Simulation summary

1. O6Si2Ti (space group Fdd2, orthorhombic): hybrid DFT (HSE06) calculated band-gap energy 6.28 eV
2. calcite-type BGaO3: hybrid DFT (HSE06) calculated band-gap energy 6.36 eV
3. Cu2BeSiTe4 (space group I-42m): hybrid DFT (HSE06) calculated band-gap energy 0.81 eV
4. RuReO4 (space group I41md): DFT (r2SCAN) calculated band-gap energy 0.00 eV
5. CeCoCu (space group Pnma, orthorhombic): DFT (r2SCAN) calculated band-gap energy 0.00 eV
6. huntite-type YFe3(BO3)4 (space group R32): DFT (r2SCAN) calculated band-gap energy 1.93 eV
7. alpha-NaFeO2-type SrHfN2 (space group R-3m): DD-r2SCANH with spin-orbit coupling calculated band-gap energy 1.25 eV
8. HfZrBr4 (space group P-6m2): hybrid DFT (HSE06) calculated band-gap energy 0.92 eV
9. B2P3 (space group Cmc2_1, orthorhombic): hybrid DFT (HSE06) calculated band-gap energy 1.07 eV
10. AgScSe2 (space group P21/m): DFT (r2SCAN) calculated band-gap energy 1.01 eV
11. MgAl2Se4 (space group R-3m): an optimally tuned hybrid with spin-orbit coupling calculated band-gap energy 2.74 eV
12. Hg3AsS4Br (space group P63mc): DD-r2SCANH with spin-orbit coupling calculated band-gap energy 2.64 eV; vs experiment: band gap = 2.43 eV (optical absorption)
13. rock-salt RbI (space group Fm-3m): hybrid DFT (HSE06) calculated band-gap energy 4.91 eV; vs experiment: band gap = 6.1 eV (rocksalt)
14. CsORb (space group Pnma, orthorhombic): hybrid DFT (HSE06) calculated band-gap energy 3.57 eV
15. Tl2NbOF5 (space group I4mm): r2SCAN+rVV10 calculated band-gap energy 3.88 eV
16. LaNaO2 (space group P3m1, trigonal): DFT (r2SCAN) calculated band-gap energy 3.97 eV
17. BaBr4Pb (space group P2/c, monoclinic): hybrid DFT (HSE06) calculated band-gap energy 4.28 eV
18. AsCuRb2 (space group Cmcm, orthorhombic): DFT-PBE calculated band-gap energy 0.83 eV
19. O4TcTi (space group C2/m, monoclinic): r2SCAN+U calculated band-gap energy 0.74 eV
20. LaN4PZr (space group P2_1/m, monoclinic): r2SCAN+rVV10 calculated band-gap energy 1.60 eV
21. Ba2O6ScV (space group Fm-3m, cubic): hybrid DFT (HSE06) calculated band-gap energy 2.72 eV
22. InLuSe2 (space group R-3m, rhombohedral): hybrid DFT (HSE06) calculated band-gap energy 0.97 eV
23. LuCuZn3Te5 (space group P3m1): hybrid DFT (HSE06) calculated band-gap energy 1.26 eV
24. Li2O2 (space group P-6m2, hexagonal): GW (G₀W₀@HSE06) calculated band-gap energy 6.29 eV; vs experiment: Li2O2 (P63/mmc): optical gap = 3.0 eV (powder, 295 K, UV/Vis diffuse reflectance)
25. BrClPb (space group Pnma, orthorhombic): HSEsol calculated band-gap energy 4.29 eV
26. BrH4OP (space group P1, triclinic): r2SCAN+D4 calculated band-gap energy 3.76 eV
27. Al2Fe3Th (space group Cmmm, orthorhombic): DFT (r2SCAN) calculated band-gap energy 0.00 eV
28. Na2Se (space group P4/nmm): hybrid DFT (HSE06) calculated band-gap energy 2.60 eV
29. RbZnScTe3 (space group Cmcm): hybrid DFT (HSE06) calculated band-gap energy 1.72 eV
30. ClLi5Te2 (space group P3m1, trigonal): HSEsol calculated band-gap energy 3.25 eV
31. BK3P2 (space group C2/c, monoclinic): hybrid DFT (HSE06) calculated band-gap energy 2.44 eV
32. AsAuNa2 (space group Cmcm, orthorhombic): hybrid DFT (HSE06) calculated band-gap energy 0.80 eV